Calculated properties

tetragonal KCu2ZnH5 (No. 140)
functional: r²SCAN
volume per atom: 11.4 Å^3/atom

tetragonal RbCoCl3 (No. 123)
functional: r2SCAN+rVV10
volume per atom: 22.9 Å^3/atom

orthorhombic Ta3B8 (No. 69)
functional: r²SCAN
volume per atom: 9.6 Å^3/atom

BiCuOTe (P4/nmm)
functional: r2SCAN+rVV10
volume per atom: 19.2 Å^3/atom

half-Heusler ThRhSb
functional: GGA-PBE
volume per atom: 25.3 Å^3/atom

beta-SbO2
functional: r2SCANh
volume per atom: 13.1 Å^3/atom
lab value: volume = 12.66 Å³/atom (diffraction)

cubic Hg (No. 227)
functional: GGA-PBE
volume per atom: 33.4 Å^3/atom
lab value: Hg (P21/c): volume = 45.13 Å³/atom (diffraction)

monoclinic Mn2GeO6 (No. 14)
functional: r²SCAN
volume per atom: 9.2 Å^3/atom

GaSe (C2/m)
functional: HSE06+D3
volume per atom: 24.0 Å^3/atom
lab value: GaSe (P63/mmc): volume = 24.24 Å³/atom (diffraction)

SrBeO2 (I-42d)
functional: r²SCAN
volume per atom: 11.2 Å^3/atom

Ag2CdSnSe4 (Pmn21)
functional: r2SCAN+rVV10
volume per atom: 27.5 Å^3/atom

rhombohedral CsCdI3 (No. 166)
functional: r2SCAN+rVV10
volume per atom: 41.7 Å^3/atom